Simulation summary

PET-OMAD-S (machine-learned potential) run on tetragonal SrZrO2Te in P4mm, no. 99 finished: stiffness matrix element C44 = 12.36 GPa, Poisson's ratio (Hill) = 0.357, v_L (polycrystal) = 4.786 km/s, polycrystalline shear wave velocity = 2.256 km/s, θ_D^el = 274.7 K
MACE-MPA-0+D3(BJ) (machine-learned potential) run on Ag2GaBO4 in I-4 finished: stiffness matrix element C44 = 30.72 GPa, Poisson's ratio (Hill) = 0.397, v_L (polycrystal) = 5.120 km/s, polycrystalline shear wave velocity = 2.115 km/s, θ_D^el = 316.5 K
SG4 run on PtInSi in F-43m finished: stiffness matrix element C44 = 14.34 GPa, Poisson's ratio (Hill) = 0.436, v_L (polycrystal) = 3.965 km/s, polycrystalline shear wave velocity = 1.337 km/s, θ_D^el = 170.1 K
MACE-MPA-0 (machine-learned potential) run on rhombohedral InFeB2O6 in R-3, no. 148 (remark: not the ground state) finished: stiffness matrix element C44 = 61.01 GPa, Poisson's ratio (Hill) = 0.289, v_L (polycrystal) = 7.261 km/s, polycrystalline shear wave velocity = 3.957 km/s, θ_D^el = 609.3 K
PET-OMat-S (machine-learned potential) run on stannite Cu2MnGeSe4 finished: stiffness matrix element C44 = 30.03 GPa, Poisson's ratio (Hill) = 0.329, v_L (polycrystal) = 4.107 km/s, polycrystalline shear wave velocity = 2.071 km/s, θ_D^el = 243.8 K
SevenNet-l3i5 (machine-learned potential) run on SrY2Al9 in R-3m finished: stiffness matrix element C44 = 19.53 GPa, Poisson's ratio (Hill) = 0.369, v_L (polycrystal) = 5.126 km/s, polycrystalline shear wave velocity = 2.338 km/s, θ_D^el = 286.3 K
PET-OMAD-S (machine-learned potential) run on tetragonal PdO finished: stiffness matrix element C44 = 28.81 GPa, Poisson's ratio (Hill) = 0.405, v_L (polycrystal) = 5.065 km/s, polycrystalline shear wave velocity = 2.026 km/s, θ_D^el = 295.8 K
EAM (force field) run on trigonal CoNi3Pt2 in P3m1, no. 156 finished: stiffness matrix element C44 = 58.89 GPa, Poisson's ratio (Hill) = 0.352, v_L (polycrystal) = 4.322 km/s, polycrystalline shear wave velocity = 2.067 km/s, θ_D^el = 298.8 K
PET-MAD-S 1.6 (machine-learned potential) run on rhombohedral ordered Mg0.8Cd0.2Te in R3m, no. 160 finished: stiffness matrix element C44 = 10.66 GPa, Poisson's ratio (Hill) = 0.348, v_L (polycrystal) = 3.545 km/s, polycrystalline shear wave velocity = 1.710 km/s, θ_D^el = 176.6 K
PET-OMat-S (machine-learned potential) run on tetragonal MgLaCu2Al in I-4m2, no. 119 finished: stiffness matrix element C44 = 31.76 GPa, Poisson's ratio (Hill) = 0.383
PET-OMat-S (machine-learned potential) run on tetragonal SrCa2Ag in P4mm, no. 99 finished: stiffness matrix element C44 = 12.82 GPa, Poisson's ratio (Hill) = 0.280, v_L (polycrystal) = 3.199 km/s, polycrystalline shear wave velocity = 1.767 km/s, θ_D^el = 176.9 K
PET-MAD-S 1.6 (machine-learned potential) run on tetragonal Ti2TaWN2 in P4mm, no. 99 finished: stiffness matrix element C44 = 105.2 GPa, Poisson's ratio (Hill) = 0.312, v_L (polycrystal) = 5.211 km/s, polycrystalline shear wave velocity = 2.724 km/s, θ_D^el = 393.7 K
PET-OMat-S (machine-learned potential) run on GaAl6P7 in I-4m2 finished: stiffness matrix element C44 = 61.29 GPa, Poisson's ratio (Hill) = 0.253, empirically predicted hardness H_V = 7.221 GPa, v_L (polycrystal) = 7.539 km/s, polycrystalline shear wave velocity = 4.333 km/s, θ_D^el = 520.3 K
MACE-MPA-0 (machine-learned potential) run on tetragonal CoPdNi2N in P4/mmm, no. 123 finished: stiffness matrix element C44 = 81.49 GPa, Poisson's ratio (Hill) = 0.328, v_L (polycrystal) = 5.713 km/s, polycrystalline shear wave velocity = 2.888 km/s, θ_D^el = 436.6 K
DFT-HSE06 run on trigonal YSn2N3 in P-3m1, no. 164 finished: stiffness matrix element C44 = 37.09 GPa, Poisson's ratio (Hill) = 0.381, v_L (polycrystal) = 5.420 km/s, polycrystalline shear wave velocity = 2.380 km/s, θ_D^el = 330.0 K
DFT-PBEsol run on Zn3GaAlS6 in R3m finished: stiffness matrix element C44 = 24.86 GPa, Poisson's ratio (Hill) = 0.325, v_L (polycrystal) = 5.302 km/s, polycrystalline shear wave velocity = 2.701 km/s, θ_D^el = 337.4 K
PET-OMat-S (machine-learned potential) run on trigonal Fe3Al2Sn in P-3m1, no. 164 finished: stiffness matrix element C44 = 73.51 GPa, Poisson's ratio (Hill) = 0.280, v_L (polycrystal) = 5.996 km/s, polycrystalline shear wave velocity = 3.312 km/s, θ_D^el = 467.6 K
PET-OMAD-S (machine-learned potential) run on tetragonal Ag2CuAsS4 in I-4, no. 82 finished: stiffness matrix element C44 = 23.22 GPa, Poisson's ratio (Hill) = 0.390, v_L (polycrystal) = 4.285 km/s, polycrystalline shear wave velocity = 1.822 km/s, θ_D^el = 224.8 K
SevenNet-0 (machine-learned potential) run on tetragonal RbClF in I4/mmm, no. 139 finished: stiffness matrix element C44 = 2.57 GPa, Poisson's ratio (Hill) = 0.345, v_L (polycrystal) = 3.006 km/s, polycrystalline shear wave velocity = 1.463 km/s, θ_D^el = 164.4 K
PET-OMAD-S (machine-learned potential) run on trigonal Al3AsSb2 in P3m1, no. 156 finished: stiffness matrix element C44 = 26.22 GPa, Poisson's ratio (Hill) = 0.269, empirically predicted hardness H_V = 4.470 GPa, v_L (polycrystal) = 4.782 km/s, polycrystalline shear wave velocity = 2.688 km/s, θ_D^el = 296.9 K
PET-OMat-S (machine-learned potential) run on tetragonal TbNbSi in P4/nmm, no. 129 finished: stiffness matrix element C44 = 52.36 GPa, Poisson's ratio (Hill) = 0.373
PET-OMAD-S (machine-learned potential) run on cinnabar-type HgSe finished: stiffness matrix element C44 = 18.03 GPa, Poisson's ratio (Hill) = 0.300, v_L (polycrystal) = 2.267 km/s, polycrystalline shear wave velocity = 1.212 km/s, θ_D^el = 137.2 K [expt.: HgSe (F-43m): Poisson's ratio = 0.361 (isotropic average of measured elastic constants), Debye temperature = 151 K]
PET-OMat-S (machine-learned potential) run on tetragonal CaLaLuZn in I4/mmm, no. 139 finished: stiffness matrix element C44 = 21.09 GPa, Poisson's ratio (Hill) = 0.246, v_L (polycrystal) = 3.147 km/s, polycrystalline shear wave velocity = 1.827 km/s, θ_D^el = 192.0 K
DFT-PBEsol run on chalcopyrite AgAlSe2 in I-42d, no. 122 finished: stiffness matrix element C44 = 23.05 GPa, Poisson's ratio (Hill) = 0.366, v_L (polycrystal) = 4.139 km/s, polycrystalline shear wave velocity = 1.904 km/s, θ_D^el = 221.2 K
PET-OMAD-S (machine-learned potential) run on tetragonal GaBP2 in P-4m2, no. 115 finished: stiffness matrix element C44 = 86.84 GPa, Poisson's ratio (Hill) = 0.245, empirically predicted hardness H_V = 10.67 GPa, v_L (polycrystal) = 7.378 km/s, polycrystalline shear wave velocity = 4.290 km/s, θ_D^el = 569.5 K
PET-OMat-S (machine-learned potential) run on tetragonal SrMg2PtIn in I4mm, no. 107 finished: stiffness matrix element C44 = 23.71 GPa, Poisson's ratio (Hill) = 0.332, v_L (polycrystal) = 3.401 km/s, polycrystalline shear wave velocity = 1.706 km/s, θ_D^el = 194.2 K
GFN1-xTB (tight binding) run on rhombohedral Ga3BP4 in R3m, no. 160 finished: stiffness matrix element C44 = 39.10 GPa, Poisson's ratio (Hill) = 0.291, empirically predicted hardness H_V = 6.072 GPa, v_L (polycrystal) = 6.179 km/s, polycrystalline shear wave velocity = 3.353 km/s, θ_D^el = 410.6 K
PET-MAD-S 1.6 (machine-learned potential) run on BaPtGa in P-6m2 finished: stiffness matrix element C44 = 18.25 GPa, Poisson's ratio (Hill) = 0.345, v_L (polycrystal) = 3.277 km/s, polycrystalline shear wave velocity = 1.594 km/s, θ_D^el = 178.5 K
PET-OMat-S (machine-learned potential) run on rhombohedral Hg3Mg4Se7 in R3, no. 146 finished: stiffness matrix element C44 = 13.22 GPa, frequency of the highest optical mode at Γ in the computed cell = 276.5 cm⁻¹, Poisson's ratio (Hill) = 0.343, v_L (polycrystal) = 3.502 km/s, polycrystalline shear wave velocity = 1.713 km/s, θ_D^el = 187.6 K
DFT-PBEsol run on cubic LiTiPdTl in F-43m, no. 216 finished: stiffness matrix element C44 = 76.31 GPa, Poisson's ratio (Hill) = 0.323, v_L (polycrystal) = 4.299 km/s, polycrystalline shear wave velocity = 2.199 km/s, θ_D^el = 291.6 K
DFT-PBEsol run on trigonal Ti3WC2As2 in P3m1, no. 156 finished: stiffness matrix element C44 = 184.6 GPa, Poisson's ratio (Hill) = 0.227, v_L (polycrystal) = 6.927 km/s, polycrystalline shear wave velocity = 4.117 km/s, θ_D^el = 578.7 K
PET-MAD-S 1.6 (machine-learned potential) run on tetragonal BaZn2GaGe in I-4m2, no. 119 finished: stiffness matrix element C44 = 0.83 GPa, Poisson's ratio (Hill) = 0.419, v_L (polycrystal) = 3.220 km/s, polycrystalline shear wave velocity = 1.201 km/s, θ_D^el = 145.2 K